Computed values

Cu<sub>4</sub>Ni in I4/m by optPBE-vdW → average volume per atom 11.9 Å3/atom
Sn2GePb5 in Pm, +3% biaxial strain in the (001) plane by HSE03 → average volume per atom 39.5 Å3/atom
CN<sub>3</sub>Nb<sub>4</sub> in Pm by MACE-MPA-0 (machine-learned potential) → average volume per atom 12.1 Å3/atom
O<sub>4</sub>PTl in I-4 by B1WC → average volume per atom 17.6 Å3/atom; vs measured: O4PTl (Cmcm): volume 12.73 Å³/atom (diffraction)
AlAsGaSb in Pmm2, at 1.5 GPa by DFT (LDA) → average volume per atom 24.5 Å3/atom
CN<sub>2</sub>Zn in I-42d, -1.5% uniaxial strain along [110] by DFT-PBEsol → average volume per atom 12.9 Å3/atom; vs measured: unstrained CN2Zn (I-42d): volume 13.16 Å³/atom (293 K, diffraction)
AgCuAl2 in Cmme by DFT-PBEsol → average volume per atom 14.7 Å3/atom
Ti2MoAl2 in C2/m by DFT-PBEsol → average volume per atom 15.6 Å3/atom
wurtzite BeTe in P63mc by DFT-r2SCAN → average volume per atom 22.7 Å3/atom
Fr2NaAlF6 in Fm-3m by PET-MAD-S 1.6 (machine-learned potential) → average volume per atom 17.6 Å3/atom
AuNVZr<sub>2</sub> in P4/mmm by DFT-r2SCAN → average volume per atom 15.9 Å3/atom
MgIr2ZnGa2 in P-3m1 by DFT-PBEsol → average volume per atom 14.3 Å3/atom
Nb4S3Se5 in P3m1 by HSE06+D3(BJ) → average volume per atom 19.7 Å3/atom
AlBAs2 in P-4m2, -1.6% uniaxial strain along [001] by MS2 → average volume per atom 17.9 Å3/atom
AlBNP in Pmc2<sub>1</sub>, +3% biaxial strain in the (100) plane by DFT-r2SCAN → average volume per atom 12.1 Å3/atom
gamma-InSe in R3m by HSE06+D3 → average volume per atom 30.1 Å3/atom